Calculated properties

With r2SCAN+U+rVV10, we obtain for monoclinic chromium titanium niobium oxide (CrTiNbO6) (space group #7) a highest magnetic moment on any atom of 2.40 μB, a saturation magnetic polarisation J_s of 0.00 T and a magnetic energy difference ΔE = E_other − E_FM (lowest-energy other order) of -4 meV per magnetic atom. In experiments on LiCl (Fm-3m), the cohesive energy is 3.59 eV per atom (with the zero-point energy taken out). In experiments on LiCl (rock salt, Fm-3m), the density is 2.068 g/cm³ (295 K, X-ray density). Calculations on wurtzite lithium chloride with r2SCAN+rVV10 yield a volumetric mass density of 1.75 g/cm³, an E_hull (compound itself excluded from the hull) of 23 meV atom⁻¹ and a cohesion energy of 3.56 eV/atom. Calculations on tetragonal ScAsTe (space group #129) with r2SCAN yield a bulk modulus B of 67 GPa. With r2SCAN, we obtain for monoclinic sodium tantalum nitride (NaTaN2) (space group #13) (ISPIN = 1) a volumetric mass density of 8.06 g/cm³ and a cohesion energy of 5.77 eV/atom. With r2SCAN, we obtain for tetragonal AuAsN2 (space group #122) a volumetric mass density of 9.59 g/cm³, an E_hull (compound itself excluded from the hull) of 832 meV atom⁻¹ and a cohesion energy of 3.16 eV/atom. Calculations on tetragonal Mg24Zn4Ni3GeO32 (space group #139) with r2SCAN+U yield a bulk modulus B of 171 GPa. With r2SCAN, we obtain for the (10-12) surface of hexagonal calcium rhodium silicide (CaRh2Si) (space group #194) a surface energy of 1.6 J m⁻². With LDA, we obtain for Ta2CoSi2 (space group C2/m) a bulk modulus B of 246 GPa. With r2SCAN+U, we obtain for tetragonal NaSr9Fe5Mo5O30 (space group #82) a highest magnetic moment on any atom of 3.98 μB, a saturation magnetic polarisation J_s of 0.00 T and a magnetic energy difference ΔE = E_other − E_FM (lowest-energy other order) of -2 meV per magnetic atom. With r2SCAN, we obtain for the (131) surface of monoclinic titanium niobium carbide (TiNb4C4) (space group #12) an electron work function of 3.4 eV. Calculations on Bi4O7 (space group P-1) with r2SCAN yield a volumetric mass density of 9.15 g/cm³, an E_hull (compound itself excluded from the hull) of -13 meV atom⁻¹ and a cohesion energy of 3.83 eV/atom. Calculations on the (20-3) surface of monoclinic Sn16(AsF3)(BF4)7F25 (space group #8) with r2SCAN+rVV10 yield a surface energy of 0.2 J m⁻².